Simulation summary

When a 2H-GaCuO2(11-20) slab (d_slab = 4.5 Å) is calculated with DFT (PBE), the surface energy is 0.93 J/m2. We ran DFT (PBEsol) on the (11-20) surface of ZrWC2 (P-6m2) (6.1 Å film) (remark: doubtful) and found that its density of states within about 0.2 eV of the Fermi level is 0.377 states/eV per atom. We ran DFT (PBE) on a sheet of SrZrTe6 (Amm2) (2 layers) and found that its computed band gap is 0.00 eV. When a hexagonal Ni3N(11-20) slab (d_slab = 11.5 Å) is calculated with MACE-MPA-0 (machine-learned potential), the surface energy is 2.12 J/m2. We ran DFT (LDA) on an Al2Ga2InSb5(11-20) slab (No. 160) (d_slab = 8.9 Å) (remark: doubtful: it includes the strain energy of another functional's geometry) and found that its surface energy is 0.61 J/m2. When a PtTiSi(010) slab (No. 62) (d_slab = 7.6 Å) is calculated with DFT (PBE), the work function is 4.63 eV. When a 2D sheet of SnGeSb4Se4Te4 (No. 8) (1 ML) is calculated with rVV10, the cleavage energy is 0.46 J/m2. We ran SevenNet-0 (machine-learned potential) on an InTi2N3(10-10) slab (No. 164) (d_slab = 8.0 Å) and found that its surface energy is 1.16 J/m2. When the V_N⁰ defect (next to 2 Al and 2 B) in AlBN2 (No. 26) (64-atom supercell) is calculated with HSE06@PBE, the computed widest gap near the Fermi level is 1.983 eV, the computed gap between filled and empty levels is 1.176 eV, the net spin moment of the cell is 1 μB and the largest spin moment on one atom is 0.049 μB. When ZnCd4MgSe5S (No. 6) is calculated with BLYP (remark: doubtful: it includes the strain energy of another functional's geometry), the energy of formation is -0.81 eV/atom. We ran DFT (PBEsol) on the In_Si defect in willemite-II Si3N4 (No. 220) (x_In = 8.33%) and found that its lattice constant a is 6.555 Å, its mean distance from the doped site to its 4 nearest neighbours is 2.065 Å and its change in volume per atom is 4.607 %. When a 2D sheet of 3R-WS2 (No. 160) (2L) is calculated with rev-vdW-DF2, the computed smallest direct gap is 1.825 eV. When bulk WS2 (3R, R3m) is measured, the smallest direct gap is 2.06 eV (77 K, A exciton transition energy, exciton binding not added). When AgK2P (No. 63) is calculated with DFT (PBE), the density is 3.100 g/cm³, the mean distance to the nearest neighbour is 2.916 Å, the lattice constant a is 9.938 Å, the lattice constant b is 7.730 Å, the lattice constant c is 6.054 Å and the mean distance from P to its 2 nearest neighbours is 2.459 Å. Experiment gives it a = 9.813, b = 7.694, c = 5.964 Å (diffraction, on the paper's own axes). When a WTa(010) slab (No. 65) (d_slab = 13.8 Å) is calculated with DFT (PBE), the surface energy is 2.74 J/m2. We ran AM05 on Hf8Al3Ga (P422) and found that its computed band gap is 0.00 eV. When PtNi2CuAl6 (P3m1) is calculated with PET-OMat-S (machine-learned potential), the elastic constant C44 is 72.60 GPa, the Poisson's ratio (Hill average) is 0.255, the longitudinal speed of sound in a polycrystal is 6.122 km/s, the transverse speed of sound in a polycrystal is 3.510 km/s and the elastic Debye temperature is 473.2 K. We ran DFT (LDA) on the (11-20) surface of ScNbCo2Sb2 (R3m) (4.2 Å film) and found that its surface energy is 1.94 J/m2. We ran HSE06@PBE on a Si(001) slab (No. 12) (20.4 Å thick hydrogen-passivated film) and found that its computed smallest direct gap is 1.414 eV. Experimentally, bulk Si (Fd-3m) has a smallest direct gap of 3.48 eV. When a 2D sheet of MoSeTe (No. 160) (1 ML) is calculated with PBE+D3(BJ) (remark: doubtful), the electron affinity is 3.38 eV. We ran optB88-vdW on the Mn_Ge defect (site 1 of 2) in R8 Ge (12.5% Mn doping, +2.4% biaxial strain in the (0001) plane) and found that its density of states within about 0.4 eV of the Fermi level is 0.465 states/eV per atom, its spin polarisation near the Fermi level is -19.42 %, its net spin moment of the cell is 0.521 μB and its largest spin moment on one atom is 0.558 μB. When In3Al3As5Sb (Cm) is calculated with PET-MAD-S 1.6 (machine-learned potential), the bulk modulus is 59 GPa. We ran PET-OMAD-S (machine-learned potential) on Ga3As2Sb (No. 5) and found that its volume is 24.5 Å³/atom. We ran DFT (r2SCAN) on Co6MoTa (No. 187) and found that its density of states within about 0.4 eV of the Fermi level is 0.842 states/eV per atom. When the V_O⁰ defect in cubic antiperovskite Na3OCl (35-atom supercell) is calculated with DFT (LDA), the computed widest gap near the Fermi level is 1.284 eV and the computed gap between filled and empty levels is 1.284 eV.